Simulation summary

GGA-PBE predicts that α-gallium oxide in R-3c has an atomic volume of 10.2 Å3/atom. Experiment gives Ga2O3 (C2/m) a volume of 10.44 Å³/atom (273 K, diffraction).
r²SCAN predicts that Pb3SSn3Te5 in Pmmm (+0.75% uniaxial deformation along [001]) has an atomic volume of 32.5 Å3/atom.